{"formula": "GaAl5N6", "sg": "R3, rhombohedral", "case": "neutral V(Al) (site 3 of 3), supercell size: 48 atoms", "xc": "PBE", "average outward movement of the atoms coordinating the defect site [Å]": 0.199, "maximum host-atom displacement [Å]": 0.234}
{"formula": "InAl3AsSb3", "sg": "R3m, rhombohedral", "xc": "r2SCAN", "lattice constant a [Å]": 4.348, "cell parameter along the c axis [Å]": 42.73}
{"formula": "Cr2PAs", "sg": "Pmn21, orthorhombic", "xc": "PW91", "remark": "doubtful: it includes the strain energy of another functional's geometry", "heat of formation [eV/atom]": -0.3}
{"formula": "Hf6ZrTiC2N6", "sg": "Pm, monoclinic", "xc": "PBE", "DOS within ~0.4 eV of EF [states/eV per atom]": 0.307}
{"formula": "tantalum carbide (TaC)", "sg": "P63mc, hexagonal", "case": "neutral V(Ta) (site 2 of 2), supercell size: 32 atoms", "xc": "PBEsol", "DOS within ~0.4 eV of EF [states/eV per atom]": 0.371}
{"formula": "PtPdTe4 (001)", "sg": "P21/c, monoclinic", "case": "film thickness 10.0 Å", "xc": "PBE", "work function φ [eV]": 4.0}
{"formula": "BPC2 (110)", "sg": "P2221, orthorhombic", "case": "film thickness 5.7 Å", "xc": "vdW-DF-cx", "remark": "doubtful: it includes the strain energy of another functional's geometry", "specific surface energy [J m-2]": 2.5}
{"formula": "HfZr2TiO8", "sg": "C222", "case": "neutral O vacancy (next to 1 Ti and 2 Zr), 36-atom cell, from the pure elements", "xc": "SevenNet-0 (machine-learned potential)", "E_f [eV]": 5.4}
{"formula": "CrSb2", "sg": "Pnnm", "case": "(001) surface, 4.7 Å film", "xc": "PBE", "magnetization M [μB/atom]": 1.1}
{"formula": "Al4GeO8 (001)", "sg": "C2/m, monoclinic", "case": "film thickness 22.8 Å", "xc": "AM05", "conduction band minimum below the vacuum level [eV]": 4.8}
{"formula": "CuAu-ordered AlGaN2", "case": "S(N), sublattice concentration 1/16", "xc": "PW91", "calculated maximum bandgap in the neighbourhood of the Fermi energy [eV]": 2.151, "calculated HOMO-LUMO gap [eV]": 0.000}
{"formula": "rock salt yttrium nitride (001)", "case": "film thickness 9.8 Å", "xc": "PBE", "calculated min. direct gap [eV]": 0.296, "lab value": "bulk YN (Fm-3m): smallest direct gap 1.45 eV (powder, optical absorption edge)"}